Pb$_{3}$LaTa$_{3}$O$_{12}$ in R3m, #160; AM05; electron effective mass 0.64 electron masses
Al$_{2}$SeS, atomically thin sheet; r²SCAN+D4 (remark: doubtful); electron effective mass 0.54 electron masses
LiCdPO4 in Pnma, -2.25% uniaxial strain along [100]; GGA-PBEsol; electron effective mass 0.44 electron masses
Pb$_{2}$ZnCl$_{6}$ in I4/mmm, #139; LDA; electron effective mass 0.34 electron masses
BiSb$_{5}$Se$_{9}$, atomically thin sheet, uniaxially strained in-plane by +2.4%, normal to a shortest lattice vector; WC; electron effective mass 0.11 electron masses
BaSrZr$_{2}$O$_{6}$ in P4/mmm, #123, (001) plane strained biaxially by -1.5%; GGA-PBEsol; electron effective mass 0.48 electron masses
ZrHfSiO$_{6}$ in P2, #3; optB88-vdW; electron effective mass 0.60 electron masses
MgCaO$_{2}$ in R$\bar{3}$m, #166, (11$\bar{2}$0) plane strained biaxially by +2%; GGA-PBE; electron effective mass 0.35 electron masses
SnSi3C4 in Amm2, -1.6% uniaxial strain along [100]; GGA-PBE; electron effective mass 0.30 electron masses
CrMo$_{3}$O$_{12}$ in Pm, #6; rVV10; electron effective mass 1.61 electron masses
YSc$_{2}$B$_{3}$N$_{6}$ in C2, #5; LDA; electron effective mass 0.84 electron masses
LiCuH2 in I-42d; GGA-PBE; electron effective mass 0.62 electron masses
Na$_{2}$PtO$_{6}$ in R$\bar{3}$, #148, under an applied pressure of 1.5 GPa; GGA-PBE (remark: doubtful); electron effective mass 1.06 electron masses
CsRbZrF$_{6}$ in P$\bar{3}$m1, #164, +1.5% strain along [1$\bar{1}$00], no Poisson relaxation; r²SCAN; electron effective mass 4.20 electron masses
Ga$_{2}$AlAs$_{3}$ in Imm2, #44, +1.6% strain along [010], no Poisson relaxation; GLLB-SC; electron effective mass 0.06 electron masses
Cs$_{6}$OCl$_{4}$ in R$\bar{3}$c, #167, +2% strain along [0001], no Poisson relaxation; LDA; electron effective mass 0.36 electron masses
cubic strontium titanium trioxide; LAK; electron effective mass 0.65 electron masses; vs expt.: electron mass 1.5 mₑ (a cyclotron mass, at a low temperature, by quantum oscillations, on electron-doped single crystals)
Cd5ZnSSe5 in Cm, +2.4% uniaxial strain along [010], other dimensions held; LAK; electron effective mass 0.13 electron masses
α-Si3N4 in P31c, +1.5% uniaxial strain along [1-100], other dimensions held; GGA-PBEsol; electron effective mass 0.70 electron masses; vs expt.: Si3N4 (amorphous): electron mass 0.5 m_e (film, approximate value)
LaCuOSe in P4/nmm; AM05 (remark: doubtful: the result may have an error that comes from the set-up or the analysis); electron effective mass 0.25 electron masses
manganese monotelluride in Cmc2$_{1}$, #36, -0.75% uniaxial strain parallel to [010]; GGA-PBEsol (remark: doubtful); electron effective mass 1.07 electron masses
NaAgO in I4/mmm, #139; r²SCAN; electron effective mass 0.58 electron masses
La$_{2}$YAl$_{3}$O$_{9}$ in P$\bar{3}$m1, #164, +1.6% uniaxial strain parallel to [11$\bar{2}$0]; GGA-PBE; electron effective mass 0.54 electron masses
Al$_{3}$As$_{2}$Sb in Pm, #6; GGA-PBE; electron effective mass 0.12 electron masses